Calculated properties

We ran DFT (LDA) on In2Ga2Se3Te in P3m1, no. 156 (remark: without LO-TO splitting) and found that its top optical phonon is 268 cm⁻¹.
We ran DFT (LDA) on HfZrN2 in P4/mmm, no. 123 (-0.5% [110] uniaxial strain) and found that its density of states within about 0.2 eV of the Fermi level is 0.317 states/eV per atom and its mean Fermi velocity is 9.896 10⁵ m/s.
When InB4AlSb6 in Cm, no. 8 is calculated with DFT-PBEsol, the density of states within about 0.4 eV of the Fermi level is 0.108 states/eV per atom.
We ran HSE06@PBE on SnTeSeO8 in P3m1 and found that its calculated band gap is 2.7 eV.
When MgCdSc4Se8 in F-43m, no. 216 is calculated with PET-OMat-S (machine-learned potential), the lowest optical phonon at the zone centre (negative if imaginary) is 63.84 cm⁻¹.
We ran revPBE+SOC on TaMoS4 in P-6m2, no. 187 ((0001)-plane biaxial strain: -0.5%) and found that its density of states within about 0.2 eV of the Fermi level is 0.368 states/eV per atom.
We ran DFT-PBE on TaNbN2 in P-6m2 and found that its volume is 11 Å³ per atom.
We ran DFT-HSE06 on a sheet of Mo2SeTe3 (-1% uniaxial strain along a shortest lattice vector) and found that its calculated band gap is 1.7 eV.
We ran r2SCAN+rVV10 on Au4In3Sn in Pmm2 (-3.6% uniaxial strain along [001], other dimensions held) and found that its density of states within about 0.2 eV of the Fermi level is 0.290 states/eV per atom and its uniaxial stress, positive in tension is -5.348 GPa.
We ran DFT (LDA) on delta-TiN (at p = 6 GPa) and found that its volume is 9 Å³ per atom. Measurements on TiN (Fm-3m) at ambient pressure find a volume of 9.51 Å³/atom (diffraction).
We ran DFT-PBEsol on SbSe3 in P4/mmm, no. 123 (+1.8% shear deformation between [001] and [100]) and found that its lowest optical phonon at the zone centre (negative if imaginary) is 39.38 cm⁻¹.
When AuCl in P42/ncm is calculated with DFT-HSE06, the calculated band gap is 2.7 eV.
We ran mBJ on monoclinic Li2ZrO3 (remark: doubtful) and found that its hole mass (harmonic mean over directions) is 1.820 m_e.
We ran revPBE on YSc4In3N8 in Pm (+2% biaxial strain in the (001) plane) and found that its hole mass (harmonic mean over directions) is 0.516 m_e.
When AuBr in P42/ncm, no. 138 (under uniaxial strain of -4.5% in the [100] direction, other dimensions fixed) is calculated with PBE+D3(BJ), the lowest optical phonon at the zone centre (negative if imaginary) is 22.99 cm⁻¹.
We ran DFT-PBEsol on fluorite-type PtSn2 and found that its energy of formation is -0.4 eV per atom.
When Sc2GeSb2Se7 in P-3m1, no. 164 is calculated with rev-vdW-DF2, the calculated band gap is 0.4 eV.
We ran DFT-PBEsol on CdZn3S4 in Pm, no. 6 ((100)-plane biaxial strain: -1.6%) and found that its lattice constant a is 6.418 Å, its lattice constant b is 3.790 Å, its lattice constant c is 6.615 Å, its density is 4.508 g/cm³, its mean distance to the nearest neighbour is 2.328 Å and its shortest distance from Zn to its first shell of neighbours is 2.281 Å.
When Cs2PtC2 in P-3m1, no. 164 ((10-10)-plane biaxial strain: -1.5%) is calculated with DFT-r2SCAN, the volume is 29 Å³ per atom. Experimentally, unstrained Cs2PtC2 (P-3m1) has a volume of 28.71 Å³/atom (diffraction).
We ran PET-MAD-S 1.6 (machine-learned potential) on Ta2TiCN2 in Amm2 and found that its energy of formation is -1.1 eV per atom.
We ran DFT-PBE on La2FeNiGa4 in Amm2 (+1.2% biaxial strain in the (001) plane) and found that its longest distance from Ga to its first shell of neighbours is 2.611 Å and its strain normal to the (001) plane is -0.794 %.
We ran PET-OMAD-S+D3(BJ) (machine-learned potential) on LiInF4 in R-3m, no. 166 (at p = 2.5 GPa) and found that its volume is 11 Å³ per atom. As measured, LiInF4 (Pbcn) at ambient pressure has a volume of 11.54 Å³/atom (diffraction).
We ran SevenNet-0+D3(BJ) (machine-learned potential) on LaYAlGaO6 in R3, no. 146 (remark: without LO-TO splitting) and found that its top optical phonon is 713 cm⁻¹.
We ran DFT-PBEsol on HfZr in P-6m2, no. 187 ((0001)-plane biaxial strain: -4.5%) and found that its volume is 21 Å³ per atom.
We ran PBE+D4 on trigonal Se in P3221 (+0.8% uniaxial strain along [11-20]) and found that its volume is 24 Å³ per atom. Experiment gives unstrained Se (P3121) a volume of 27.26 Å³/atom (diffraction).
When Pb2ZrTiO6 in Pmm2 (+2% biaxial strain in the (010) plane) is calculated with DFT-r2SCAN, the calculated smallest direct gap is 2.774 eV.
When YAlO3 in Cm, no. 8 is calculated with MACE-MPA-0 (machine-learned potential), the volume is 13 Å³ per atom. Experimentally, YAlO3 (P63/mmc) has a volume of 12.34 Å³/atom (diffraction).
We ran rigid-ion Morse (force field) on Mg4GeSiO8 in P3m1, no. 156 and found that its shear modulus (Hill average) is 49.32 GPa, its Young's modulus (Hill average) is 128.7 GPa, its elastic constant C11 is 145.7 GPa, its elastic constant C12 is 80.88 GPa, its elastic constant C13 is 64.83 GPa and its elastic constant C33 is 311.9 GPa.
We ran DFT-PBE on SnGe3O8 in C2/m, no. 12 and found that its volume is 10 Å³ per atom.
When BiF5 in I4/m, no. 87 is calculated with PBE+D3(BJ), the bulk modulus is 18 GPa.
We ran DFT-PBEsol on YInGa2O6 in P-3m1 (+3% biaxial strain in the (0001) plane, other dimensions held) and found that its mean distance to the nearest neighbour is 2.020 Å, its shortest distance from Ga to its first shell of neighbours is 1.925 Å and its longest distance from Ga to its first shell of neighbours is 2.031 Å.
When Li2GeWO6 in P4/m is calculated with DFT-r2SCAN (remark: doubtful), the hole mass (harmonic mean over directions) is 2.027 m_e.